Calculated properties

MnCdAl2 (space group I4/mmm) | PBEsol+DMFT (remark: not the ground state) | largest lasting moment of a d shell in the paramagnet: 1.913 μB | largest instantaneous moment of a d shell: 2.569 μB
CdAuSb (space group P63mc), constrained to the MgAuSb lattice | r2SCAN meta-GGA | density of states within about 0.2 eV of the Fermi level: 0.304 states/eV per atom
BiAlBr6 (space group R-3) | TASK | computed band gap: 3.49 eV
FeAlGe (space group P4/nmm) | DFT (PBEsol) | elastic constant C33: 291.3 GPa | elastic constant C44: 61.28 GPa | Poisson's ratio (Hill average): 0.269 | longitudinal speed of sound in a polycrystal: 6.333 km/s | transverse speed of sound in a polycrystal: 3.562 km/s | elastic Debye temperature: 489.9 K
ZrIr3Ge4 (space group Pm) | r2SCAN meta-GGA | formation energy: -0.41 eV/atom
CuRhAl4 (space group Cmmm) | LAK | density of states within about 0.2 eV of the Fermi level: 0.119 states/eV per atom
Y3Ag4Al2 (space group C2/m) | optPBE-vdW | formation energy: -0.39 eV/atom
Au2AgSn (space group P4/mmm) | HSE12s | lowest optical phonon at the zone centre (negative if imaginary): 59.70 cm⁻¹
cubic Cu3N | DFT-LDA | bulk modulus: 143 GPa [lab value: bulk modulus 114 GPa (powder, synchrotron X-ray diffraction in a diamond anvil cell)]
Ge4SO7 (space group R3) | DFT (PBEsol) | formation energy: -1.22 eV/atom
Mg4ZnHgAs4 (space group P3m1) | PET-MAD-S 1.6+D3(BJ) (machine-learned potential) | volume: 20.5 Å³/atom
Mg4S2SeTe (space group P-4m2) | r2SCAN meta-GGA | volume: 25.9 Å³/atom
ordered Mo0.75W0.25Se2 (space group Pm) | HSE06+D3 | volume: 20.2 Å³/atom
ordered GaTe0.5Se0.5 (space group P63mc) | DFT-LDA | lowest optical phonon at the zone centre (negative if imaginary): 18.59 cm⁻¹
NaCl3 (space group R-3m) | vdW-DF-cx | computed smallest direct gap: 2.119 eV
V2GaS4 (space group I41/amd), uniaxial strain ε = -1% along [110] | PET-OMat-S (machine-learned potential) | energy relative to the unstrained cell: 0.526 meV/atom | uniaxial stress, positive in tension: -0.918 GPa
hcp Ni (space group P63/mmc), -3% biaxial strain parallel to (10-10) | MACE-MPA-0 (machine-learned potential) | volume: 10.5 Å³/atom [lab value: unstrained Ni (Fm-3m): volume 10.94 Å³/atom (diffraction)]
Ag2BiGaS4 (space group I-42m) | WC | hole mass (harmonic mean over directions): 0.618 m_e
MoO2 (space group Pa-3), constrained to the RuO2 lattice | DFT (PBEsol) (remark: doubtful) | longitudinal speed of sound in a polycrystal: 7.925 km/s | transverse speed of sound in a polycrystal: 3.430 km/s | elastic Debye temperature: 548.2 K
SmOBr (space group R-3m) | HSE06 hybrid DFT | magnetic moment: 1.67 μB/atom
Mg2Hg3Zn2Te7 (space group R3m), -2.25% biaxial strain parallel to (10-10) | revPBE0 | computed band gap: 1.65 eV
Mg2VO3 (space group Immm), uniaxial strain ε = -2% along [010] | HSE06 hybrid DFT | longest distance from O to its first shell of neighbours: 2.164 Å | mean transverse strain: 0.406 %
Hf2ZrS5Se (space group P3m1) | r²SCAN+rVV10 | hole mass (harmonic mean over directions): 0.333 m_e | median energy of the optical transitions: 4.578 eV
InI3, freestanding sheet | DFT (PBEsol) | electron affinity: 4.48 eV